Simulation summary

Calculations on trigonal InAlN₂ (No. 156) (uniaxially strained by +2% along [0001]) with WC yield a theoretical direct gap Eg,dir of 0.700 eV. Experiment gives Al0.5In0.5N (alloy, wurtzite, P63mc) an optical gap of 2.56 eV (film, sputtered on sapphire, degenerate n-type 10^20-10^21 cm-3, Burstein-Moss shifted).
With r2SCAN, we obtain for hexagonal Ca₅ZnO₆ (No. 187) ((0001) in-plane biaxial strain of +1.5%) a theoretical direct gap Eg,dir of 2.921 eV.
With GW (G₀W₀@PBE), we obtain for smithsonite (zinc(II) carbonate) (No. 167) ((10-10) in-plane biaxial strain of +3%) a theoretical direct gap Eg,dir of 6.561 eV.
Calculations on monoclinic Zn₂GeSiN₄ (No. 7) (uniaxially strained by +2% along [001]) with HSE06@PBE yield a theoretical direct gap Eg,dir of 4.082 eV.
With PBE0, we obtain for trigonal GeTiO₄ (No. 149) (in the GeSiO₄ lattice) a theoretical direct gap Eg,dir of 6.880 eV.
Calculations on hexagonal table salt (No. 186) (in the AgCl lattice) with HSE06@PBE yield a theoretical direct gap Eg,dir of 6.593 eV. Measurements on unstrained NaCl (Fm-3m) find an optical gap of 7.9 eV (lowest absorption peak).
With PBEsol, we obtain for orthorhombic SrPbHf₂S₆ (No. 38) a theoretical direct gap Eg,dir of 0.983 eV.
With GW (G₀W₀@PBE), we obtain for HfNiSi (F-43m) (at 16 GPa) a theoretical direct gap Eg,dir of 1.829 eV.
Calculations on trigonal HgZn₃S₄ (No. 156) ((0001) in-plane biaxial strain of -0.75%) with HSE06@PBE yield a theoretical direct gap Eg,dir of 1.714 eV.
Calculations on rhombohedral CdZnSSe (No. 160) ((0001) in-plane biaxial strain of +1%) with PBE yield a theoretical direct gap Eg,dir of 0.710 eV. Experiment gives Cd0.5Zn0.5S0.5Se0.5 (wurtzite, P63mc) a band gap of 2.43 eV (film, 300 K, optical transmission).
Calculations on orthorhombic lead zirconium oxide (No. 38) ((001) in-plane biaxial strain of +0.8%) with HSE06@PBE yield a theoretical direct gap Eg,dir of 3.938 eV.
Calculations on rhombohedral Ru₄GeSi₃ (No. 146) (ε_biax = +2% in the (0001) plane, all other strains zero) with LDA (remark: doubtful: the gap is so narrow that the bands may be crossed or inverted) yield a theoretical direct gap Eg,dir of 0.259 eV.